First-principles data

PBEsol predicts that hexagonal titanium diboride has a bulk modulus B of 266 GPa. In experiments on TiB2 (P6/mmm), the bulk modulus is 260 GPa (powder, high-pressure X-ray diffraction). r2SCAN predicts that Al2SnO5 (Cmcm) has a mass per unit volume of 4.79 g/cm3, an energy relative to competing phases of 98 meV per atom and a cohesion energy of 5.75 eV per atom. r²SCAN+rVV10 predicts that SnSb2Te4 (R-3m) has an energy per unit area required to peel a layer from the bulk of 19.8 meV Å⁻² and an exfoliation energy without dispersion correction of 4.7 meV Å⁻². HSE06 predicts that orthorhombic aluminum molybdate has a calculated band-gap energy of 5.3 eV. HSE06 gives Ba2AuBi (Fm-3m) a calculated band-gap energy of 0.8 eV. DD-r²SCANH with spin-orbit coupling gives ScSbS3 (P2_1/m) a calculated band-gap energy of 1.5 eV. an optimally tuned hybrid (PBE-based, with a spin-orbit correction) predicts that Zn2NCl (Pna2_1) has a calculated Eg,dir − Eg,fund (OT hybrid functional) of 0.01 eV. r2SCAN predicts that CrTe8Se7O32 (P1) has a mass per unit volume of 4.71 g/cm3, an energy relative to competing phases of 41 meV per atom and a cohesion energy of 3.67 eV per atom. HSE06 predicts that Ca2NCl (calcium nitride chloride) (R-3m) has a magnetic moment per atom of 0.0 Bohr magnetons per atom. r²SCAN for the defects, against the other code's G0W0 band edges predicts that KAgCO3 (potassium silver carbonate) (Ibca) has a p-type doping limit above the G0W0 VBM of 0.08 eV and an n-type pinning energy below the G0W0 conduction band minimum of 1.68 eV. r²SCAN+rVV10 gives K3GaTe3 (P2_1/c) a static dielectric constant for point-charge screening of 9.8. r2SCAN predicts that a H interstitial defect in Zr5N2 (C2/c) has a binding energy of an extra hydrogen atom to the host lattice of 0.82 eV, a volume occupied by a single inserted H atom of 1.0 Å^3 and a Δμ_tot of the cell upon incorporation of a single H atom of 0.00 μB. an optimally tuned hybrid (PBE-based) predicts that SrGa2O4 (strontium gallate) (P2_1/c) has a tuned short-range Hartree–Fock exchange fraction of 28.5 % and a spread of the WF selected for tuning of 1.07 Å². r²SCAN+rVV10 predicts that BiIn3Te2 (I4/mmm) has an E_form of the lowest-energy stoichiometric antisite pair of 0.05 eV. r²SCAN+rVV10 gives a (110) slab of Ga3SbTe3 (Cm) (remark: may be polar) a γ_surf of 0.6 J m⁻². r²SCAN+rVV10 gives MgAuIn (P-62m) a bulk modulus B of 81 GPa.